Task: estimate the r²SCAN result for nickel cobalt sulfide (NiCo$_2$S$_4$) in Fd$\bar{3}$m.
Answer: lattice parameter along the a axis 9.294 Å, ρ$_{calc}$ 5.044 g/cm^3, average nearest-neighbor distance 2.181 Å, shortest center-to-vertex distance in the Ni coordination polyhedron 2.156 Å and maximum first-shell bond length around nickel 2.156 Å
Experiment gives NiCo2S4 (Fd-3m) a = 9.392 Å (powder).

Task: estimate the r²SCAN result for W$_3$Mo$_4$ in Fmm2 (at 6 GPa).
Answer: lattice parameter along the a axis 3.142 Å, unit-cell edge length b 4.447 Å, c lattice constant 31.09 Å, ρ$_{calc}$ 14.30 g/cm^3, average nearest-neighbor distance 2.717 Å and shortest center-to-vertex distance in the Mo coordination polyhedron 2.709 Å

Q: What does PBEsol give for Mg2OS in Pmmn?
A: The lattice parameter along the a axis is 3.515 Å, the unit-cell edge length b is 4.004 Å, the c lattice constant is 7.840 Å, the ρ$_{calc}$ is 2.910 g/cm^3 and the average nearest-neighbor distance is 2.146 Å.

Task: estimate the r²SCAN result for Ni$_2$Ag$_2$In$_5$Bi in P3m1 (-3% biaxial strain in the (0001) plane).
Answer: lattice parameter along the a axis 4.400 Å, c lattice constant 12.50 Å, ρ$_{calc}$ 8.844 g/cm^3, average nearest-neighbor distance 2.723 Å, shortest center-to-vertex distance in the In coordination polyhedron 2.556 Å and maximum first-shell bond length around indium 3.508 Å

Q: What does HSE06 give for M-type lutetium tantalate in C2/c (-1% biaxial strain in the (001) plane)?
A: The lattice parameter along the a axis is 6.853 Å, the unit-cell edge length b is 10.77 Å, the c lattice constant is 5.031 Å, the ρ$_{calc}$ is 9.835 g/cm^3, the average nearest-neighbor distance is 1.955 Å and the shortest center-to-vertex distance in the O coordination polyhedron is 1.859 Å.
Experiment gives unstrained LuTaO4 (phase not stated) a density of 9.75 g/cm³.

Q: What does HSE06 give for IrSbTe in P213 (+1% biaxial strain in the (111) plane)?
A: The lattice parameter along the a axis is 6.431 Å, the ρ$_{calc}$ is 11.03 g/cm^3, the average nearest-neighbor distance is 2.655 Å, the shortest center-to-vertex distance in the Ir coordination polyhedron is 2.643 Å, the maximum first-shell bond length around iridium is 2.689 Å and the out-of-plane strain normal to (111) is -0.692 %.
In the lab, unstrained IrSbTe (pyrite type, P213) shows a = 6.397 Å (298 K, ordered) and a density of 11.2 g/cm³ (298 K, ordered, X-ray density).

Task: estimate the r²SCAN result for TaWMoN3 in R3 (-0.75% uniaxial strain along [0001]).
Answer: lattice parameter along the a axis 4.980 Å, c lattice constant 17.22 Å, ρ$_{calc}$ 13.55 g/cm^3, average nearest-neighbor distance 2.183 Å, shortest center-to-vertex distance in the N coordination polyhedron 2.177 Å and maximum first-shell bond length around nitrogen 2.213 Å

Task: estimate the r2SCAN+rVV10 result for WMo$_3$S$_2$Te$_6$ in Imm2.
Answer: lattice parameter along the a axis 3.443 Å, unit-cell edge length b 28.28 Å, c lattice constant 5.940 Å, ρ$_{calc}$ 7.472 g/cm^3, average nearest-neighbor distance 2.618 Å and shortest center-to-vertex distance in the Mo coordination polyhedron 2.430 Å

Q: What does HSE06 give for SrSbVO5 in P-1 (-2% biaxial strain in the (100) plane)?
A: The lattice parameter along the a axis is 5.901 Å, the unit-cell edge length b is 6.948 Å, the c lattice constant is 7.170 Å, the ρ$_{calc}$ is 4.488 g/cm^3, the average nearest-neighbor distance is 1.873 Å and the shortest center-to-vertex distance in the V coordination polyhedron is 1.655 Å.

Q: What does r²SCAN give for CoGaGe in Pnma (-1.5% biaxial strain in the (001) plane)?
A: The lattice parameter along the a axis is 7.652 Å, the unit-cell edge length b is 3.919 Å, the c lattice constant is 5.654 Å, the ρ$_{calc}$ is 7.884 g/cm^3, the average nearest-neighbor distance is 2.363 Å and the shortest center-to-vertex distance in the Co coordination polyhedron is 2.350 Å.

Q: What does r²SCAN give for ordered Ge$_{1.25}$Si$_{1.75}$C in Pm (at 15 GPa)?
A: The lattice parameter along the a axis is 6.898 Å, the unit-cell edge length b is 3.361 Å, the c lattice constant is 10.27 Å, the ρ$_{calc}$ is 4.498 g/cm^3, the average nearest-neighbor distance is 2.013 Å and the shortest center-to-vertex distance in the Si coordination polyhedron is 1.851 Å.

Q: What does HSE06+D3 give for C$_8$H$_{12}$N$_4$ in P$\bar{1}$?
A: The lattice parameter along the a axis is 5.310 Å, the unit-cell edge length b is 6.091 Å, the c lattice constant is 7.530 Å, the ρ$_{calc}$ is 1.200 g/cm^3 and the average nearest-neighbor distance is 1.143 Å.
Measurements on it find a = 5.422, b = 6.157, c = 7.628 Å (183 K, X-ray diffraction, on the paper's own axes).

Q: What does r²SCAN give for low-temperature monoclinic barium bismuthate in P2$_1$/c (+3% biaxial strain in the (001) plane)?
A: The lattice parameter along the a axis is 6.388 Å, the unit-cell edge length b is 6.347 Å, the c lattice constant is 10.65 Å, the ρ$_{calc}$ is 7.569 g/cm^3, the average nearest-neighbor distance is 2.282 Å and the shortest center-to-vertex distance in the Bi coordination polyhedron is 2.112 Å.
As measured, unstrained BaBiO3 (orthorhombic) has a density of 7.88 g/cm³.

Task: estimate the r²SCAN result for BaIn$_6$Pb$_2$ in P4/mmm (remark: doubtful: the k-mesh, or the interpolation on it, may be too coarse).
Answer: lattice parameter along the a axis 4.762 Å and c lattice constant 12.07 Å

Q: What does r²SCAN give for TaW$_4$Cr$_4$ in I4/mmm (at 3 GPa)?
A: The lattice parameter along the a axis is 9.119 Å, the c lattice constant is 3.044 Å, the ρ$_{calc}$ is 14.75 g/cm^3, the average nearest-neighbor distance is 2.590 Å, the shortest center-to-vertex distance in the Cr coordination polyhedron is 2.559 Å and the maximum first-shell bond length around chromium is 3.105 Å.

Q: What does rVV10 give for Fe$_3$SnTe$_2$ in P6$_3$/mmc?
A: The lattice parameter along the a axis is 4.288 Å, the c lattice constant is 16.31 Å, the ρ$_{calc}$ is 6.922 g/cm^3 and the average nearest-neighbor distance is 2.534 Å.

Task: estimate the r²SCAN result for SrCrPO$_2$ in P4/mmm (at 4 GPa).
Answer: lattice parameter along the a axis 3.914 Å, c lattice constant 4.458 Å, ρ$_{calc}$ 4.925 g/cm^3, average nearest-neighbor distance 2.174 Å and mean distance d$_{avg}$ of the 4 nearest atoms from the Cr site 1.957 Å

Task: estimate the r²SCAN result for ditantalum boride (Ta$_2$B) in I4/mcm.
Answer: lattice parameter along the a axis 5.784 Å, c lattice constant 4.869 Å, ρ$_{calc}$ 15.20 g/cm^3 and average nearest-neighbor distance 2.462 Å
Experimentally, it has a = 5.778, c = 4.864 Å (CuAl2 type, X-ray diffraction) and a density of 15.18 g/cm³ (C16, tetragonal, calculated from the unit cell).

Task: estimate the r²SCAN result for B2 IrAl (+1.5% biaxial strain in the (111) plane).
Answer: lattice parameter along the a axis 3.014 Å, ρ$_{calc}$ 13.29 g/cm^3, average nearest-neighbor distance 2.567 Å, shortest center-to-vertex distance in the Al coordination polyhedron 2.567 Å, maximum first-shell bond length around aluminum 2.625 Å and out-of-plane strain normal to (111) -0.978 %
In the lab, unstrained IrAl (B2, Pm-3m) shows a = 2.985 Å. In the lab, unstrained IrAl (Pm-3m) shows a density of 13.709 g/cm³ (X-ray).

Task: estimate the HSE06 result for Sr$_2$SiGeH$_{12}$ in R$\bar{3}$m (+2.4% biaxial strain in the (0001) plane).
Answer: lattice parameter along the a axis 6.841 Å, c lattice constant 12.46 Å, ρ$_{calc}$ 2.842 g/cm^3, average nearest-neighbor distance 1.746 Å, shortest center-to-vertex distance in the Si coordination polyhedron 1.599 Å and maximum first-shell bond length around silicon 1.599 Å

Task: estimate the r²SCAN result for ordered Sn$_{0.4}$Ge$_{0.6}$ in R3m.
Answer: lattice parameter along the a axis 4.274 Å, c lattice constant 52.35 Å, ρ$_{calc}$ 5.479 g/cm^3 and average nearest-neighbor distance 2.564 Å

Q: What does rVV10 give for C$_{20}$H$_{17}$N$_3$O$_3$ in P1 (at 1 GPa)?
A: The lattice parameter along the a axis is 5.302 Å, the unit-cell edge length b is 8.829 Å, the c lattice constant is 9.187 Å, the ρ$_{calc}$ is 1.494 g/cm^3, the average nearest-neighbor distance is 1.146 Å and the shortest center-to-vertex distance in the C coordination polyhedron is 1.086 Å.
In the lab, C20H17N3O3 (P1) shows a = 5.707, b = 8.886, c = 9.503 Å (single crystal, 293 K, single-crystal X-ray diffraction, on the paper's own axes).

Q: What does r²SCAN give for Hg$_3$ZnS$_2$Se$_2$ in P3m1 (+1% uniaxial strain along [1-100])?
A: The lattice parameter along the a axis is 4.190 Å, the c lattice constant is 13.89 Å, the ρ$_{calc}$ is 7.047 g/cm^3, the average nearest-neighbor distance is 2.526 Å, the shortest center-to-vertex distance in the Zn coordination polyhedron is 2.449 Å and the maximum first-shell bond length around zinc is 2.503 Å.

Task: estimate the r²SCAN result for Sr$_4$Ca$_2$SnGeSe$_8$ in C2/m.
Answer: lattice parameter along the a axis 14.92 Å, unit-cell edge length b 8.628 Å, c lattice constant 8.631 Å, ρ$_{calc}$ 4.581 g/cm^3, average nearest-neighbor distance 3.010 Å and angle β between the conventional lattice vectors a and c 125.1 °

Task: estimate the r²SCAN result for TaNb$_2$Mo$_2$W$_6$ in Cm (-3% biaxial strain in the (100) plane).
Answer: lattice parameter along the a axis 16.67 Å, unit-cell edge length b 3.093 Å, c lattice constant 6.948 Å, ρ$_{calc}$ 15.90 g/cm^3, average nearest-neighbor distance 2.681 Å and shortest center-to-vertex distance in the Mo coordination polyhedron 2.667 Å

Task: estimate the r²SCAN result for NiAu$_3$In in I4mm (at 20 GPa).
Answer: lattice parameter along the a axis 3.022 Å, c lattice constant 16.59 Å, ρ$_{calc}$ 16.75 g/cm^3, average nearest-neighbor distance 2.660 Å, shortest center-to-vertex distance in the In coordination polyhedron 2.803 Å and maximum first-shell bond length around indium 3.626 Å

Task: estimate the HSE06 result for BaSeP$_2$O$_8$ in C2/m (-3% biaxial strain in the (001) plane).
Answer: lattice parameter along the a axis 7.918 Å, unit-cell edge length b 5.070 Å, c lattice constant 8.061 Å, ρ$_{calc}$ 4.187 g/cm^3, average nearest-neighbor distance 1.661 Å and shortest center-to-vertex distance in the P coordination polyhedron 1.507 Å

Q: What does r²SCAN give for Cd6SnS3Se4 in Cm (+1% biaxial strain in the (001) plane)?
A: The lattice parameter along the a axis is 17.50 Å, the unit-cell edge length b is 4.036 Å, the c lattice constant is 9.713 Å, the ρ$_{calc}$ is 6.308 g/cm^3, the average nearest-neighbor distance is 2.775 Å and the shortest center-to-vertex distance in the Se coordination polyhedron is 2.764 Å.

Task: estimate the HSE06 result for magnesium germanium phosphide (MgGeP$_2$) in I$\bar{4}$2d (at 4.5 GPa).
Answer: lattice parameter along the a axis 5.673 Å, c lattice constant 10.32 Å, ρ$_{calc}$ 3.176 g/cm^3, average nearest-neighbor distance 2.340 Å, shortest center-to-vertex distance in the P coordination polyhedron 2.291 Å and maximum first-shell bond length around phosphorus 2.486 Å
As measured, MgGeP2 (sphalerite, F-43m) at ambient pressure has a density of 2.92 g/cm³ (298 K, X-ray).

Q: What does r²SCAN give for Au$_5$Zn in P$\bar{6}$2m?
A: The lattice parameter along the a axis is 4.982 Å, the c lattice constant is 4.754 Å, the ρ$_{calc}$ is 17.07 g/cm^3, the average nearest-neighbor distance is 2.848 Å, the shortest center-to-vertex distance in the Au coordination polyhedron is 2.820 Å and the maximum first-shell bond length around gold is 2.909 Å.

Q: What does r2SCAN+rVV10 give for Hf$_5$PbSe$_8$ in C2/m (+2% biaxial strain in the (100) plane)?
A: The lattice parameter along the a axis is 27.87 Å, the unit-cell edge length b is 3.685 Å, the c lattice constant is 6.479 Å, the ρ$_{calc}$ is 8.670 g/cm^3, the average nearest-neighbor distance is 2.707 Å and the shortest center-to-vertex distance in the Se coordination polyhedron is 2.638 Å.

Task: estimate the r2SCAN+D3(BJ) result for ordered SnS$_{0.5}$Se$_{1.5}$ in Cm (Cm order with 50% unlike pairs).
Answer: lattice parameter along the a axis 11.12 Å, unit-cell edge length b 6.597 Å, c lattice constant 6.345 Å, ρ$_{calc}$ 4.368 g/cm^3 and average nearest-neighbor distance 2.488 Å